First-principles data

| compound | symmetry | case | method | remark | result | experiment |
|---|---|---|---|---|---|---|
| orthorhombic Rb<sub>5</sub>LiO<sub>6</sub> | Imm2 | - | r2SCAN | - | crystallographic density D<sub>x</sub> 3.505 g cm⁻³; mean nearest-neighbor separation 2.050 angstrom; unit cell dimension a 6.170 angstrom; unit-cell parameter b 11.39 angstrom; cell length c 7.149 angstrom; average distance from Rb to its 6 nearest neighbors 2.834 angstrom | - |
| tetragonal CoRh<sub>4</sub>Ti<sub>5</sub> | P4/mmm | - | PET-OMat-S (machine-learned potential) | doubtful: the cell is unstable against strain in DFT | C<sub>11</sub> 149.0 GPa; C<sub>12</sub> 219.9 GPa; C<sub>13</sub> 156.5 GPa; C<sub>33</sub> 205.2 GPa; C<sub>44</sub> 51.00 GPa | - |
| rhombohedral Ba<sub>2</sub>PdLi | R3m | - | AM05 | - | average DOS within approximately ±0.2 eV of the Fermi level 0.974 states/eV per atom; avg. Fermi velocity v<sub>F</sub> 2.792 10⁵ m/s | - |
| monoclinic Sr<sub>3</sub>Ca<sub>3</sub>Pt<sub>3</sub>Ag<sub>2</sub>Au | C2 | - | PBEsol | - | polycrystalline longitudinal sound velocity 3.271 km/s; polycrystalline shear wave velocity 1.724 km/s; Debye temperature Θ<sub>D</sub> from the average sound velocity 195.2 K | - |
| orthorhombic MnIr | Cmmm | - | PBEsol | not the ground state | magnetic moment 0.7 Bohr magnetons per atom | - |
| tetragonal Cd<sub>3</sub>SnSe<sub>4</sub> | I-42m | under uniaxial strain of +2% in the [100] direction | LDA | - | strain energy E<sub>s</sub> 0.592 meV atom⁻¹; σ (uniaxial, tension positive) 0.354 GPa | - |
| rhombohedral Hg<sub>4</sub>Mg<sub>3</sub>Se<sub>2</sub>Te<sub>5</sub> | R3m | - | HSE06 | - | formation energy from the elements -0.6 eV per atom | - |
| rhombohedral SrNi<sub>2</sub>Al | R-3m | - | r2SCAN | - | formation energy from the elements -0.3 eV per atom | - |
| CaZnSSe | P-4m2 | - | PET-OMat-S (machine-learned potential) | - | formation energy from the elements -1.2 eV per atom | - |
| rhombohedral strontium nitride fluoride | R-3m | - | PBEsol | - | long-wavelength index of refraction (isotropic average) 2.183 | - |
| NiGe | P4/nmm | on the lattice of NiSi | LDA | - | calculated energy gap 0.0 eV | - |
| monoclinic Sc<sub>3</sub>Se<sub>2</sub>P<sub>2</sub> | C2/m | - | r2SCAN | - | average nearest-neighbor distance at the 5-coordinate P site 2.653 angstrom | - |
| HfGeO4 | I41/a | -1.2% uniaxial strain along [100] | LDA | - | calculated energy gap 4.1 eV | - |
| monoclinic Sc<sub>2</sub>V<sub>2</sub>O<sub>7</sub> | C2/m | - | PBEsol | - | average volume per atom 13 Å³ per atom | - |
| ScAuAg | P4/mmm | - | optB86b-vdW | - | average DOS within approximately ±0.4 eV of the Fermi level 0.386 states/eV per atom | - |
| cubic tribarium silicate | P-43m | - | rigid-ion Morse (force field) | - | average volume per atom 19 Å³ per atom | Ba3SiO5 (I4/mcm): volume 16.62 Å³/atom (diffraction) |
| orthorhombic ordered Sr<sub>0.5</sub>Ca<sub>0.5</sub>RhSn | Imma | - | HSE06 | - | formation energy from the elements -0.8 eV per atom | - |
| orthorhombic YGaAl<sub>2</sub>N<sub>4</sub> | Pmm2 | - | r2SCAN | - | ε<sub>s</sub> 11 | - |
| monoclinic barium titanium sulfide | C2/m | - | PET-OMAD-S (machine-learned potential) | - | formation energy from the elements -1.7 eV per atom | - |
| rhombohedral Rb<sub>2</sub>Na<sub>2</sub>HgAs<sub>2</sub> | R-3m | - | LDA | - | minimum optical phonon frequency ω<sub>min</sub> at the Γ point (imaginary modes negative) 29.24 cm-1 | - |
| orthorhombic Ca<sub>3</sub>BrCl<sub>5</sub> | Amm2 | - | r2SCAN | doubtful | directional harmonic mean hole mass ⟨1/m<sub>h</sub>*⟩⁻¹ 3.265 m_0 | - |
| Li4S3OH4 | Pm | - | MACE-MPA-0 (machine-learned potential) | - | formation energy from the elements -1.0 eV per atom | - |
| trigonal ordered In<sub>0.25</sub>Ga<sub>0.75</sub>As<sub>0.75</sub>Sb<sub>0.25</sub> | P3m1 | - | HSE06 | - | average volume per atom 26 Å³ per atom | - |
| cubic FeIr<sub>7</sub> | Fm-3m | - | HSE06 | not the ground state | average volume per atom 14 Å³ per atom | - |
| orthorhombic YPtNi | Imma | - | PBEsol | - | Voigt–Reuss–Hill shear modulus 71.88 GPa; Young's modulus (Voigt–Reuss–Hill average) 187.6 GPa; direction-averaged ω<sub>p</sub> 3.178 eV; mean ρ<sub>0</sub> × λ over crystal directions 19.56 10⁻¹⁶ Ω m²; Hill-averaged Poisson ratio 0.305; polycrystalline longitudinal sound velocity 4.720 km/s | - |
| hcp cadmium metal | P6<sub>3</sub>/mmc | - | LDA | doubtful: it relaxed to a cell whose proportions differ from the given one's by over 8% | average DOS within approximately ±0.2 eV of the Fermi level 0.254 states/eV per atom; avg. Fermi velocity v<sub>F</sub> 12.30 10⁵ m/s; direction-averaged ω<sub>p</sub> 8.120 eV; ħω_p,ab 7.512 eV; c-axis unscreened plasma energy 9.216 eV; mean ρ<sub>0</sub> × λ over crystal directions 11.00 10⁻¹⁶ Ω m² | - |
| rhombohedral NaAgYInI<sub>6</sub> | R3 | - | SCAN+rVV10 | - | average volume per atom 39 Å³ per atom | - |
| SnFe3Ge2 | P6/mmm | - | r²SCAN+SOC | - | magnetic moment 1.1 Bohr magnetons per atom | - |
| trigonal CaMg<sub>2</sub>Sb<sub>2</sub> | P-3m1 | under uniaxial strain of +1.5% in the [11-20] direction | BLYP | - | calculated minimum vertical band gap 1.346 eV | - |
| Cs2GeS3 | C2/m | - | LDA | - | average volume per atom 31 Å³ per atom | - |
| orthorhombic Hf<sub>2</sub>V<sub>2</sub>CN<sub>2</sub> | Imm2 | - | SG4 | - | formation energy from the elements -1.1 eV per atom | - |
| SrN6 | Fddd | - | SCAN0 | - | calculated minimum vertical band gap 5.976 eV | - |